Within r2SCAN+rVV10, HfZrPtS6 (Cm) is found to have a theoretical lowest direct band-gap energy E_dir of 1.452 eV.

zinc-blende cadmium monoxide was studied in HSE06, where its theoretical lowest direct band-gap energy E_dir equals 0.994 eV and its energy relative to wurtzite equals 15.28 meV per atom. As measured, CdO (rock salt, Fm-3m) has a smallest direct gap of 2.3 eV.

Within HSE06, orthorhombic CdHg3Te4 (Amm2, #38) is found to have a theoretical lowest direct band-gap energy E_dir of 0.204 eV.

Rb2TaNbO6 (Imm2) (+2.25% shear strain between [010] and [100]) was studied in HSE06, where its theoretical lowest direct band-gap energy E_dir equals 3.851 eV, its total energy per atom referenced to zero strain equals 2.260 meV per atom and its τ equals 2.390 GPa.

MoF6 (Im-3m) (at 6 GPa) was studied in evGW0@r2SCAN, where its theoretical lowest direct band-gap energy E_dir equals 8.785 eV.

P2O5 (C2/c) was studied in HSE06, where its theoretical lowest direct band-gap energy E_dir equals 7.473 eV.

tetragonal NaClF (I4/mmm, #139) (+1.6% biaxial strain in the (110) plane) was studied in SCAN0, where its theoretical lowest direct band-gap energy E_dir equals 4.750 eV.

Within HSE06+D3, Hf2Sn3S2Se8 (P3m1) (+3% biaxial strain in the (0001) plane) is found to have a theoretical lowest direct band-gap energy E_dir of 1.749 eV, a total energy per atom referenced to zero strain of 19.34 meV per atom and a mean in-plane normal stress in the tension-positive convention of 3.789 GPa.

modified spinel dimagnesium silicate was studied in r2SCAN, where its theoretical lowest direct band-gap energy E_dir equals 5.582 eV. Measurements on Mg2SiO4 (forsterite, Pnma) find a band gap of 7.8 eV.

Within HSEsol, orthorhombic CsRbAu2SSe (Amm2, #38) is found to have a theoretical lowest direct band-gap energy E_dir of 2.238 eV.

Cu3AsS3Se (Cm) was studied in HSE06 (remark: doubtful), where its theoretical lowest direct band-gap energy E_dir equals 0.680 eV.

Within LDA, cubic double perovskite lead scandium tantalum oxide is found to have a theoretical lowest direct band-gap energy E_dir of 2.484 eV.

orthorhombic In3Al2B3P8 (P222, #16) (+2% biaxial strain in the (010) plane) was studied in r2SCAN, where its theoretical lowest direct band-gap energy E_dir equals 0.915 eV.

Within r2SCAN, monoclinic Ga5InN6 (P2/m, #10) is found to have a theoretical lowest direct band-gap energy E_dir of 1.151 eV.

Within HSE06, stannite-type Cu2HgSnTe4 (+2.4% uniaxial strain along [001], other dimensions held) is found to have a theoretical lowest direct band-gap energy E_dir of 0.287 eV.

Within PBE0, KAg3CdC6N6 (P312) (+1% biaxial strain in the (0001) plane) is found to have a theoretical lowest direct band-gap energy E_dir of 4.357 eV.

rhombohedral Sb2Se3 (antimony(III) selenide) (R-3c, #167) was studied in PBE0, where its theoretical lowest direct band-gap energy E_dir equals 1.684 eV. As measured, Sb2Se3 (Pnma) has a smallest direct gap of 1.22 eV.

Within M11, triclinic C8H10N2O6 (P1, #1) (-2.4% uniaxial strain along [100]) is found to have a theoretical lowest direct band-gap energy E_dir of 9.919 eV.

Within DD-RSH-CAM, monoclinic RbCdInI4Br2 (C2, #5) (+0.75% biaxial strain in the (001) plane) is found to have a theoretical lowest direct band-gap energy E_dir of 4.122 eV.

Within r2SCAN+D3(BJ), hexagonal Xe (xenon) (P6_3/mmc, #194) (at 6 GPa) is found to have a theoretical lowest direct band-gap energy E_dir of 7.492 eV. As measured, Xe (Fm-3m) at ambient pressure has a band gap of 9.3 eV (exciton series limit in absorption and reflection).

Within HSE06, rhombohedral GaAsO3 (R3m, #160) is found to have a theoretical lowest direct band-gap energy E_dir of 5.244 eV.

hexagonal Ba2CuAgSb2 (P-6m2, #187) (-2% uniaxial strain along [11-20]) was studied in HSE06, where its theoretical lowest direct band-gap energy E_dir equals 0.797 eV, its total energy per atom referenced to zero strain equals 3.347 meV per atom and its applied uniaxial stress (σ > 0 for tension) equals -1.856 GPa.

Within PBEsol, cubic double perovskite barium zinc tungstate is found to have a theoretical lowest direct band-gap energy E_dir of 3.109 eV.

tetragonal CsCuBr3 (cesium tribromocuprate(II)) (I4/mmm, #139) (+0.8% uniaxial strain along [001]) was studied in PBEsol, where its theoretical lowest direct band-gap energy E_dir equals 0.197 eV.